{"compound": "gold indium sulfide (AuInS2)", "space_group": "Pna21, #33", "method": "PET-OMat-S (machine-learned potential)", "energy of formation [eV/atom]": -0.36}
{"compound": "C14H4Te12", "space_group": "P21, #4", "method": "r²SCAN+D3(BJ)", "energy of formation [eV/atom]": 0.63}
{"compound": "lithium lutetium telluride (LiLuTe2)", "space_group": "R-3m, #166", "method": "rSCAN", "remark": "doubtful: it includes the strain energy of another functional's geometry", "energy of formation [eV/atom]": -1.45}
{"compound": "Cs2Au2HfSe4", "space_group": "C222", "method": "PET-OMat-S (machine-learned potential)", "energy of formation [eV/atom]": -0.96}
{"compound": "Li3ClI2", "space_group": "Imm2", "method": "PET-MAD-S 1.6 (machine-learned potential)", "energy of formation [eV/atom]": -1.69}
{"compound": "Hf2MnOs3", "space_group": "R-3m", "method": "DFT (r2SCAN)", "energy of formation [eV/atom]": -0.47}
{"compound": "mercury vanadium sulfide (HgVS2)", "space_group": "Pmc21, #26", "system": "FM ordering", "method": "HSE06+D3(BJ)", "remark": "doubtful: it includes the strain energy of another functional's geometry", "energy of formation [eV/atom]": -0.85}
{"compound": "BaSc2Te4O12", "space_group": "P-1, #2", "method": "mBEEF", "remark": "doubtful: it includes the strain energy of another functional's geometry", "energy of formation [eV/atom]": -2.22}
{"compound": "magnesium silver mercury telluride (MgAgHg2Te4)", "space_group": "Ama2, #40", "method": "SOGGA", "energy of formation [eV/atom]": -0.18}
{"compound": "magnesium mercury sulfide (MgHg6S7)", "space_group": "R3m, #160", "method": "hybrid DFT (HSE06)", "energy of formation [eV/atom]": -0.40}
{"compound": "Na2Zn2AsP", "space_group": "P-4m2, #115", "method": "optB88-vdW", "energy of formation [eV/atom]": -0.38}
{"compound": "SrLaGa8 intermetallic", "space_group": "C2/m, #12", "method": "DFT (r2SCAN)", "remark": "doubtful: it includes the strain energy of another functional's geometry", "energy of formation [eV/atom]": -0.52}
{"compound": "Cd2LuSbO6", "space_group": "C2/m", "method": "AM05", "remark": "doubtful: it includes the strain energy of another functional's geometry", "energy of formation [eV/atom]": -1.89}
{"compound": "Hg2Li2SrP2", "space_group": "R-3m", "method": "rMS-RPBEl", "energy of formation [eV/atom]": -0.39}
{"compound": "magnesium hafnium nitride (MgHf3N)", "space_group": "Pm-3m, #221", "method": "WC", "energy of formation [eV/atom]": -0.71}
{"compound": "Hf3SiO", "space_group": "Cmcm, #63", "method": "DFT-LDA", "remark": "doubtful: it includes the strain energy of another functional's geometry", "energy of formation [eV/atom]": -1.67}
{"compound": "AsOF", "space_group": "P21, #4", "system": "initialized in the P21 phase", "method": "HSE06+D3(BJ)", "energy of formation [eV/atom]": -1.64}
{"compound": "yttrium nitride (Y5N)", "space_group": "R-3m, #166", "method": "r²SCAN+D3(BJ)-ATM", "energy of formation [eV/atom]": -0.61}
{"compound": "BaHgAsF", "space_group": "P4/nmm, #129", "method": "DFT (PBEsol)", "energy of formation [eV/atom]": -1.77}
{"compound": "lanthanum yttrium copper silicide (LaYCu4Si4)", "space_group": "Cmmm, #65", "method": "mBEEF", "remark": "doubtful: it includes the strain energy of another functional's geometry", "energy of formation [eV/atom]": -0.56}
{"compound": "Hg5CdS3Se3", "space_group": "P3m1", "method": "PET-OMat-S (machine-learned potential)", "energy of formation [eV/atom]": -0.23}
{"compound": "hafnium tantalum tin selenide (HfTaSnSe6)", "space_group": "P3m1, #156", "method": "rev-vdW-DF2", "energy of formation [eV/atom]": -0.79}
{"compound": "PdInF6", "space_group": "P21/c", "method": "DFT (PBEsol)", "energy of formation [eV/atom]": -1.84}
{"compound": "H4GeNCl3", "space_group": "R3, #146", "method": "r²SCAN+D3(BJ)", "energy of formation [eV/atom]": -0.78}
{"compound": "Cu2HgTiS2Se2", "space_group": "Fmm2, #42", "method": "DFT (PBEsol)", "energy of formation [eV/atom]": -0.53}
{"compound": "Co4PdMn intermetallic", "space_group": "Cm, #8", "method": "DFT (r2SCAN)", "remark": "doubtful: it includes the strain energy of another functional's geometry", "energy of formation [eV/atom]": 0.10}
{"compound": "cadmium tin zinc oxide (CdSn3Zn2O6)", "space_group": "Cmm2, #35", "method": "rev-vdW-DF2", "energy of formation [eV/atom]": -1.21}
{"compound": "LaSb2", "space_group": "P4/nmm", "method": "DFT (r2SCAN)", "remark": "doubtful: it relaxed to a cell whose proportions differ from the given one's by over 8%", "energy of formation [eV/atom]": -0.89, "measured": "LaSb2 (Cmce): formation enthalpy = -276 kJ/mol (300 K, direct-reaction isoperibol calorimetry)"}
{"compound": "TlCuBrI", "space_group": "P3m1", "method": "DFT (PBEsol)", "energy of formation [eV/atom]": -0.49}
{"compound": "calcium cobalt oxide (Ca3CoO6)", "space_group": "Fm-3m, #225", "method": "DFT (r2SCAN)", "energy of formation [eV/atom]": -2.07}
{"compound": "CoPt5", "space_group": "Amm2", "method": "DFT (r2SCAN)", "energy of formation [eV/atom]": -0.03}
{"compound": "cobalt nickel carbide (CoNiC2)", "space_group": "Pm, #6", "method": "RPA@PBEsol", "remark": "doubtful: it includes the strain energy of another functional's geometry", "energy of formation [eV/atom]": 0.66}